formula  space group  case  measured  functional  remark  result
C₂SnTi₃ MAX phase  -  -  -  r2SCAN+SOC  -  formation energy -0.94 eV per atom
Cu2Sb-type manganese aluminum germanide  P4/nmm  -2% uniaxial strain along [001]  -  r2SCAN  -  average transverse strain 0.524 %
AlCu₂GaSTe₃  P1  -  -  PBEsol  -  hole effective mass (harmonic mean over directions) 0.238 m0; isotropic shear modulus μ (Hill approximation) 27.90 GPa; VRH Young's modulus 72.91 GPa; highest Gamma-point phonon wavenumber of the calculated cell 387.6 cm-1; alloy formation enthalpy from the C2 parent compounds Cu₂Al₂STe₃ and Cu₂Ga₂STe₃ 0.420 meV/atom; VRH Poisson's ratio 0.307
BaLaCuS₃ (barium lanthanum copper sulfide)  Cmcm  -  -  PBEsol  -  conduction-band effective mass 0.71 m0
BaN₈OSi₆  Imm2  at 3 GPa  -  r2SCAN  -  longest center-to-vertex distance in the Ba coordination polyhedron 2.801 angstrom; volume change -1.629 %
AgPtPd2  P4/mmm  on the lattice of MgPtPd2  -  r2SCAN  -  electron-phonon resistivity at 300 K 6.4 uOhm cm
intermetallic Sc₂AuIn  P4/mmm  at 1 GPa  -  BLYP  doubtful  mean carrier speed at the Fermi energy 3.145 10⁵ m/s
Al₃C₂NTi₆  Cm  +1.2% biaxial strain in the (010) plane  -  PBEsol  -  N(E) within ~0.4 eV of EF 0.454 states/eV per atom; E_strain 3.994 meV/atom; average in-plane normal stress (+ tensile, − compressive) 3.861 GPa
MgZnPbSnS4  P2/m  +2.4% uniaxial strain along [010]  -  SCAN0  -  theoretical direct gap Eg,dir 1.434 eV
intermetallic ZnIr₂Ga  Fm-3m  on the lattice of ZnCo2Ga  -  N12  -  N(E) within ~0.2 eV of EF 0.185 states/eV per atom; mean carrier speed at the Fermi energy 11.76 10⁵ m/s
cubic indium nitride  -  -1.2% uniaxial strain along [111]  unstrained InN (P63mc): volume 15.39 Å³/atom (diffraction)  GFN1-xTB (tight binding)  -  average volume per atom 17.3 Å³/atom
intermetallic FePt₂Ni  Cmmm  -  -  PBEsol+SOC  -  net magnetization 1.17 μB per atom
GeSb2Se4  R-3m  at 1 GPa  -  r2SCAN+rVV10  -  theoretical energy band gap 0.16 eV
MoNb₂N₃ (molybdenum niobium nitride)  P6₃/mmc  -  -  PBEsol  -  min. optical phonon freq. at Γ (imag. as negative) 75.40 cm-1; basal-plane ρe-ph at 300 K 21.76 uOhm cm; c-axis ρe-ph at 300 K 123.3 uOhm cm; λe-ph 0.429; electron mean free path (EMFP) at 300 K 6.379 nm
ReAlB4  P6/mmm  -  -  PBEsol  -  min. optical phonon freq. at Γ (imag. as negative) -37.09 cm-1
MgCdTe₂ (magnesium cadmium telluride)  Pmn2₁  -  -  HSE06  -  theoretical energy band gap 2.31 eV
TiVTaC₃ (titanium vanadium tantalum carbide)  Imm2  -  -  mBEEF  -  N(E) within ~0.2 eV of EF 0.367 states/eV per atom
BeSeTeZn  Pmm2  -  -  PET-MAD-S 1.6 (machine-learned potential)  -  average volume per atom 22.6 Å³/atom
CuAgHgSnS4  I-4  -  -  PBE0-1/3  -  alloy formation enthalpy from the I-42m parent compounds Cu₂HgSnS₄ and Ag₂HgSnS₄ 1.690 meV/atom
CsPdBr₃ (cesium palladium bromide)  C2/m  -  -  PBEsol  doubtful  average high-frequency dielectric constant 4.031; static refractive index n(0) averaged over directions 2.008
YIn₂AlN₄ (yttrium indium aluminum nitride)  Pm  -  -  PBEsol  -  hole effective mass (harmonic mean over directions) 1.524 m0; isotropic shear modulus μ (Hill approximation) 49.54 GPa; VRH Young's modulus 133.0 GPa; VRH Poisson's ratio 0.343; polycrystalline longitudinal sound velocity 6.002 km s⁻¹
Sn₃NbGa₂N₂ (tin niobium gallium nitride)  P3m1  -  -  r2SCAN+SOC  -  N(E) within ~0.2 eV of EF 0.418 states/eV per atom
Ta2InAl  I-4m2  on the lattice of Zr2InAl  -  HSE06  -  N(E) within ~0.2 eV of EF 0.639 states/eV per atom; mean carrier speed at the Fermi energy 4.268 10⁵ m/s
MoS₂Se₂Ta  P-6m2  -  -  r2SCAN+D3(BJ)  -  N(E) within ~0.2 eV of EF 0.451 states/eV per atom; isotropic shear modulus μ (Hill approximation) 33.10 GPa; VRH Young's modulus 82.54 GPa; C11 196.3 GPa; C12 54.83 GPa; C13 10.19 GPa
intermetallic CsKTl₂Pb₂  P4mm  -  -  PBEsol  -  D_calc 7.192 g cm⁻³; ⟨dNN⟩ 3.351 angstrom; length of lattice vector a 5.098 angstrom; lattice parameter c 8.842 angstrom; average nearest-neighbor distance at the 4-coordinate Tl site 3.153 angstrom
MoInOCl4  C2  -  -  rVV10  doubtful: the gap is so narrow that the bands may be crossed or inverted  theoretical energy band gap 0.14 eV
BeAg₂TiSe₄ (beryllium silver titanium selenide)  I-4  -  -  r2SCAN  -  theoretical energy band gap 1.25 eV
dimanganese arsenide  P4/nmm  +1% uniaxial strain along [100]  unstrained Mn2As (P4/nmm): volume 14.86 Å³/atom (diffraction)  PET-OMat-S (machine-learned potential)  -  average volume per atom 13.9 Å³/atom
PtNi3  R-3m  -  -  HSE12s  doubtful: the cell isn't fully relaxed  average volume per atom 13.5 Å³/atom
PtSi₂ (platinum silicide)  Fm-3m  -  -  HSE12s+SOC  -  N(E) within ~0.2 eV of EF 0.190 states/eV per atom
silicon carbide  P3m1  -  SiC (R3m): volume 10.35 Å³/atom (diffraction)  BEEF-vdW  -  average volume per atom 10.5 Å³/atom
W3Si4  I4/mmm  +2.25% shear strain between [110] and [001]  -  HSE06  -  theoretical energy band gap 0.00 eV